SrMgS<sub>2</sub> [R-3m, no. 166], +2% uniaxial strain along [11-20]
functional: PET-MAD-S 1.6 (machine-learned potential)
lowest optical phonon at the zone centre (negative if imaginary): 128.4 cm⁻¹

In5BN6 [P31m]
functional: PBEsol
lowest optical phonon at the zone centre (negative if imaginary): 96.91 cm⁻¹

HfZrN<sub>2</sub> [P4/mmm, no. 123], -2% biaxial strain in the (001) plane
functional: PET-MAD-S 1.6 (machine-learned potential)
lowest optical phonon at the zone centre (negative if imaginary): 132.9 cm⁻¹

lanthanum scandium oxide (LaScO<sub>3</sub>) [P3m1, no. 156], on the lattice of LaLuO3
functional: PBEsol
lowest optical phonon at the zone centre (negative if imaginary): 124.3 cm⁻¹
mean electronic relative permittivity: 5.011
long-wavelength refractive index (mean over directions): 2.239
birefringence (extraordinary less ordinary index): -0.047
experimental value: LaScO3 (Pnma): refractive index 2.15 (film, ellipsometry at 400 nm)